Simulation summary

Ru3Zr2Si (space group R-3m, #166) | GGA-PBEsol | formation energy -0.61 eV/atom
Ni3Sr2 (space group P-3m1, #164) | HSE | calculated band gap 0.00 eV
ScVN2 (space group R-3m), on the lattice of ScTiN2 | r²SCAN | density of states within about 0.2 eV of the Fermi level 0.495 states/eV per atom | mean Fermi velocity 3.212 10⁵ m/s | Drude plasma energy (mean over directions) 3.887 eV | Drude plasma energy (in the basal plane) 4.290 eV | Drude plasma energy (along c) 2.920 eV | resistivity times mean free path, ρλ (mean over directions) 12.01 10⁻¹⁶ Ω m²
1T-HfSe2 (space group P-3m1) | optB88-vdW | volume 25.7 Å³/atom
AlGaCuTi (space group Pmmm, #47) | PBEsol+DMFT | largest lasting moment of a d shell in the paramagnet 0.178 μB | largest instantaneous moment of a d shell 1.664 μB | mass enhancement of the quasiparticles 1.147
CaMgS2 (space group P4/mmm) | GGA-PBEsol | volume 20.1 Å³/atom
Mn3Be3Se4Te2 (space group P3m1, #156) | r2SCAN+rVV10 (remark: not the ground state) | volume 22.7 Å³/atom
AuAgZr10 (space group C2/m, #12) | DFT-LDA | density of states within about 0.4 eV of the Fermi level 1.300 states/eV per atom
GeSi3 (space group Cc, #9), -1.5% [100] uniaxial strain | DFT-LDA | density of states within about 0.2 eV of the Fermi level 0.136 states/eV per atom
In2Al3N3P2 (space group R3m) | r²SCAN | volume 16.0 Å³/atom
ScYO3 (space group P2_1/m, #11) | evGW0@r2SCAN | calculated band gap 5.98 eV [experimental value: ScYO3 (phase not stated): band gap = 5.8 eV (film, co-sputtered on Ge)]
CrMo2W (space group P4/mmm, #123) | PET-OMAD-S (machine-learned potential) | volume 14.5 Å³/atom
ZnO (space group P4_2/mnm, #136) | GGA-PBEsol (remark: without LO-TO splitting) | highest zone-center phonon 572 cm-1 [experimental value: ZnO (P63mc): highest zone-centre phonon = 551.7 cm⁻¹ (single crystal, 10 K, inelastic neutron scattering)]
Sn8AuAgIr2 (space group I4/mmm, #139), shear strain of +6.75% between the [001] and [100] directions | GGA-PBEsol | density of states within about 0.4 eV of the Fermi level 0.433 states/eV per atom | energy relative to the unstrained cell 7.406 meV/atom | shear stress 1.452 GPa
HgZn2AsI3 (space group Pm, #6), under biaxial strain of +2.4% in the (010) plane | r²SCAN (remark: without LO-TO splitting) | highest zone-center phonon 251 cm-1
CdCa5 (space group P4/mmm, #123) | PET-OMat-S (machine-learned potential) | highest zone-centre vibration of the computed cell 162.4 cm⁻¹
Al4PAs2Sb (space group I-42m, #121) | r²SCAN | hole mass (harmonic mean over directions) 0.320 m_e
InBa2PO6 (space group Fm-3m, #225), under biaxial strain of +0.75% in the (001) plane | HSE | volume 12.3 Å³/atom
SnCaNa2STe3 (space group Cm, #8), +3% biaxial strain in (100), no Poisson relaxation | GGA-PBEsol (remark: doubtful) | static dielectric constant 7.8
In2Ga3N4Sb (space group Imm2, #44) | GGA-PBEsol | volume 16.4 Å³/atom
NbTa2Si (space group Ama2, #40) | GGA-PBEsol | density of states within about 0.2 eV of the Fermi level 1.103 states/eV per atom
Na6OSe2 (space group P-3m1, #164) | HSE | calculated band gap 2.49 eV
Rh3TiSc2 (space group P4/mmm, #123) | HSE | calculated band gap 0.00 eV
NiVAs (space group P-62m, #189) | PBEsol+DMFT | largest lasting moment of a d shell in the paramagnet 0.884 μB | largest instantaneous moment of a d shell 2.117 μB | mass enhancement of the quasiparticles 1.780